First-principles data

A15 Mo3Pt in Pm-3n; WC (remark: doubtful: the average over energy may be far from the value at the Fermi level itself, and can even change the other way); electronic density of states near the Fermi level (within about 0.2 eV) 1.065 states/eV per atom
selenium disulfide in C2, (010) plane strained biaxially by -2%; r²SCAN+rVV10; E_strain 4.285 meV atom⁻¹; average in-plane normal stress (+ tensile, − compressive) -1.365 GPa
MgSc2PbO6 in Imm2; SevenNet-l3i5+D3(BJ) (machine-learned potential); volume per atom 12.3 Å³/atom
VTiCN in R3m, +2.4% uniaxial strain along [0001], other dimensions held; DFT (PBEsol); electronic density of states near the Fermi level (within about 0.2 eV) 0.417 states/eV per atom; avg. Fermi velocity vF 4.217 10⁵ m/s; E_strain 8.751 meV atom⁻¹; uniaxial stress (+ tensile, − compressive) 12.98 GPa
L10 NiFe in P4/mmm, +2% uniaxial strain along [001]; MACE-MPA-0 (machine-learned potential); volume per atom 11.5 Å³/atom; vs measured: unstrained NiFe (P4/mmm): volume 11.49 Å³/atom (diffraction)
rock-salt KCl in Fm-3m; DFT (PBE); calculated smallest direct gap 5.051 eV; vs measured: band gap 8.5 eV
cubic perovskite barium zirconate, -2.25% biaxial strain in (001), no Poisson relaxation; DFT (PBE); static relative permittivity 57.1; vs measured: unstrained BaZrO3 (cubic perovskite, Pm-3m): static permittivity 43
Mo2S2SeTe in P3m1, +2.4% biaxial strain in (0001), no Poisson relaxation; PBE+D3(BJ); E_strain 15.05 meV atom⁻¹; average in-plane normal stress (+ tensile, − compressive) 5.008 GPa
HfZr2Ta3N6 in Pmm2, (010) plane strained biaxially by +0.5%; DFT (PBE); electronic density of states near the Fermi level (within about 0.4 eV) 0.368 states/eV per atom; E_strain 1.147 meV atom⁻¹; average in-plane normal stress (+ tensile, − compressive) 3.135 GPa
MnTiO4 in Cmmm; r2SCAN meta-GGA (remark: not the ground state; doubtful: it includes the strain energy of another functional's geometry); ΔHf -2.67 eV atom⁻¹
tetragonal barium titanate, (001) plane strained biaxially by -2.4%; DFT (PBEsol); calculated Eg 1.83 eV; vs measured: unstrained BaTiO3 (tetragonal, P4mm): band gap 3.3 eV
baddeleyite (zirconia), uniaxial strain ∥ [001]: -1%; DFT (PBEsol); E_strain 0.685 meV atom⁻¹; uniaxial stress (+ tensile, − compressive) -1.567 GPa
B6N5Sb in R32; rev-vdW-DF2; D_calc 3.274 g/cm^3; mean distance to the closest neighbouring atom 1.548 angstrom; unit-cell parameter a 4.741 angstrom; c-axis length 20.06 angstrom; avg. NN distance at the Sb site (3 neighbors) 1.961 angstrom
Na2MoO4 in Fd-3m, +2% biaxial strain in the (001) plane, other dimensions held; r2SCAN meta-GGA; static relative permittivity 6.6; vs measured: unstrained Na2MoO4 (α, Fd-3m): static permittivity 4.1 (ceramic, at 13.394 GHz, sintered at 660 °C)
Si4CGe3 in Amm2, under uniaxial strain of +1% in the [010] direction, other dimensions fixed; MACE-MPA-0 (machine-learned potential); E_strain 0.833 meV atom⁻¹; uniaxial stress (+ tensile, − compressive) 1.431 GPa
thallium iodide, free-standing 2D crystal, biaxially strained in plane by +1%; DFT (PBE); calculated smallest direct gap 2.792 eV
ScPb2NbO6 in Pmm2, -4.5% biaxial strain in (010), no Poisson relaxation; DFT (PBE); harmonic average of the effective mass of holes over crystal directions 0.459 m0; E_strain 43.96 meV atom⁻¹; average in-plane normal stress (+ tensile, − compressive) -12.34 GPa
CdZnAsI in P3m1; PBEsol+D3(BJ) (remark: without LO-TO splitting); highest Γ-point phonon frequency 263 cm-1
Ti3Co3Ge2Si in P-6, (0001) plane strained biaxially by -1%; DFT (PBEsol); strain perpendicular to the (0001) plane 1.003 %
AuCu7O4 in P2/m; r2SCAN meta-GGA; volume per atom 13.4 Å³/atom
TlAlAs2 in P4/mmm; PET-MAD-S 1.6 (machine-learned potential); volume per atom 22.5 Å³/atom
PbZnSSe in Amm2; rev-vdW-DF2; electronic density of states near the Fermi level (within about 0.2 eV) 0.279 states/eV per atom; avg. Fermi velocity vF 3.682 10⁵ m/s
TiS2 in P-3m1; optB88-vdW; lowest zone-center optical phonon frequency (negative if imaginary) 126.3 cm-1
Co3Pd in C2/m, NM calculation; DFT (PBEsol); electronic density of states near the Fermi level (within about 0.2 eV) 2.453 states/eV per atom; avg. Fermi velocity vF 1.991 10⁵ m/s; total energy with respect to the ferromagnetically initialised solution 248.7 meV per Co atom
alpha-Si3N4 in P31c, +2.4% biaxial strain in the (11-20) plane; DFT (PBE); conduction-band effective mass 0.42 m0; vs measured: Si3N4 (amorphous): electron mass 0.5 m_e (film, approximate value)
ZrGeO4 in P4/nbm; r2SCAN meta-GGA; volume per atom 10.4 Å³/atom; vs measured: ZrGeO4 (I41/a): volume 10.41 Å³/atom (diffraction)
Ba2ScTaO6 in P4/mmm; PET-OMat-S (machine-learned potential); Hill shear modulus 90.84 GPa; E_Hill 224.5 GPa; elastic modulus C11 288.4 GPa; elastic modulus C12 85.18 GPa; elastic modulus C13 78.26 GPa; elastic modulus C33 223.8 GPa
HfZrSi2O8 in I-4m2, -3% biaxial strain in the (001) plane; optB88-vdW; calculated Eg 4.88 eV
LaSnAlTiO6 in F-43m; DFT (PBE); volume per atom 11.6 Å³/atom
niobium phosphide in P-6m2; r2SCAN meta-GGA; volume per atom 16.0 Å³/atom
PbTiO2Te in Pmm2; rev-vdW-DF2; D_calc 6.662 g/cm^3; mean distance to the closest neighbouring atom 2.244 angstrom; unit-cell parameter a 3.731 angstrom; lattice parameter b 5.044 angstrom; c-axis length 5.492 angstrom; avg. NN distance at the Te site (4 neighbors) 2.921 angstrom
Ta3VO10 in Pm, -0.75% biaxial strain in the (100) plane; DFT (PBEsol) (remark: without LO-TO splitting); highest Γ-point phonon frequency 1006 cm-1